Simulation summary

crystal	space group	case	theory	remark	result	experiment
AgBiO2	C2/m	-	TPSS	-	CBM effective mass 0.37 mₑ	-
cubic Ba2HfZrO6	Fm-3m	-0.5% equibiaxial strain in (001)	GGA-PBEsol	-	calculated lowest direct bandgap 3.273 eV	-
AgAlO2	P4/mmm	-	PBE+D3(BJ)	doubtful	DOS near E_F (about ±0.2 eV) 0.135 states/eV per atom	-
trigonal HfTiNbN3	P3m1	-	PET-MAD-S 1.6 (machine-learned potential)	-	C44 174.8 GPa; Hill-averaged Poisson ratio 0.266; longitudinal sound velocity v_l (polycrystalline) 6.520 km s⁻¹; polycrystalline shear wave velocity 3.681 km s⁻¹; Debye temperature from elastic constants 553.2 K	-
rock-salt zirconium(III) nitride	Fm-3m	-	r²SCAN	-	DOS near E_F (about ±0.2 eV) 0.324 states/eV per atom; Fermi-surface average of v_F 10.47 10⁵ m/s; polycrystalline shear modulus in the Voigt-Reuss-Hill approximation 159.7 GPa; Hill Young's modulus E_H 398.8 GPa; C11 561.2 GPa; C12 116.2 GPa	shear modulus = 153 GPa (rock salt, average shear modulus), Young's modulus = 500 GPa (cubic), C11 = 471 GPa (rock salt), C12 = 88 GPa (rock salt)
monoclinic ordered Cs0.5Rb1.5Se3	Cm	-3% equibiaxial strain in (001)	GGA-PBEsol	-	calculated bandgap 0.64 eV	-
rhombohedral octalithium plumbate	R-3	under uniaxial strain of +0.8% in the [0001] direction	GGA-PBE	-	CBM effective mass 0.68 mₑ	-
CuAu-ordered GaP0.5As0.5	-	-	DFT-LDA	-	calculated lowest direct bandgap 1.157 eV	GaP0.5As0.5 (alloy, F-43m): smallest direct gap = 2.04 eV (polycrystal, 1e+17 carriers per cm³, 300 K, electroreflectance)
monoclinic MgZnSi2O6	Cm	-	MACE-MPA-0 (machine-learned potential)	without LO-TO splitting	ω_max(Γ) 976 cm-1	-
Cs2GeCl6	Fm-3m	-	GGA-PBE	-	average volume per atom 32.9 Å^3/atom	volume = 29.56 Å³/atom (diffraction)
tetragonal Mn2CoCuSb2	P-4m2	(100) biaxial strain, ε_∥ = +3%, ε_⊥ = 0	GGA-PBEsol	-	DOS near E_F (about ±0.2 eV) 0.308 states/eV per atom; spin polarization near the Fermi level 88.78 %; largest local magnetic moment (spin contribution) 3.670 μ_B; strain-induced change in total energy 22.24 meV per atom; average in-plane stress (tensile positive) 6.683 GPa	-
WHfS4	R3m	-	PBE+D3(BJ)	-	crystal density 7.127 g/cm^3; average nearest-neighbor distance 2.475 angstrom; lattice constant a 3.321 angstrom; c 35.89 angstrom; average nearest-neighbor distance at the 6-coordinate Hf site 2.506 angstrom	-
trigonal Sc2Ge2Te5	P-3m1	+1% equibiaxial strain in (11-20)	r²SCAN+rVV10	-	strain component in the direction normal to (11-20) -0.424 %	-
monoclinic zirconium orthogermanate	P2_1	-	SevenNet-l3i5 (machine-learned potential)	doubtful; without LO-TO splitting	ω_max(Γ) 724 cm-1	ZrGeO4 (I41/a): highest zone-centre phonon = 802 cm⁻¹ (powder, Raman spectroscopy)
TaNi3Cu3Ga	Pmmm	at 4 GPa	MACE-MPA-0 (machine-learned potential)	-	average volume per atom 12.2 Å^3/atom	-
face-centered cubic cobalt metal	-	+2.4% equibiaxial strain in (001)	PW91	-	DOS near E_F (about ±0.2 eV) 1.221 states/eV per atom; Fermi-surface average of v_F 3.599 10⁵ m/s; spin polarization near the Fermi level -74.62 %; largest local magnetic moment (spin contribution) 1.740 μ_B	Co (cubic close-packed (fcc), nanocrystalline, Fm-3m): ordered moment = 1.8 μB (film, 21.6 nm, for Co, 300 K, SQUID magnetometry)
muriate of potash	-	-	SevenNet-0 (machine-learned potential)	-	average volume per atom 32.3 Å^3/atom	volume = 30.94 Å³/atom (diffraction)
KNbO3	Amm2	started as Amm2	GW (G₀W₀@PBE)	-	calculated lowest direct bandgap 4.497 eV	-
hexagonal ordered GaSe0.5S0.5	P-6m2	-	DFT-LDA	-	ΔE_f -0.63 eV per atom	-
rhombohedral ordered AlSb0.5As0.5	R3m	-	PET-OMat-S (machine-learned potential)	-	C44 28.70 GPa	-
dhcp aluminium	-	+1% equibiaxial strain in (0001)	GGA-PBE	without LO-TO splitting	ω_max(Γ) 312 cm-1	-
trigonal ordered CdSe0.75Te0.25	P3m1	-	GGA-PBEsol	-	C44 12.13 GPa; Hill-averaged Poisson ratio 0.368; longitudinal sound velocity v_l (polycrystalline) 3.425 km s⁻¹; polycrystalline shear wave velocity 1.563 km s⁻¹; Debye temperature from elastic constants 169.6 K	-
MnP-type nickel monogermanide	-	under uniaxial strain of -0.8% in the [100] direction	GGA-PBEsol	-	longest Ni bond length in the first coordination shell 2.778 angstrom; average transverse strain 0.302 %	-
rhombohedral GeScGaTe4	R3m	-	DFT-LDA	-	ΔE_f -0.53 eV per atom	-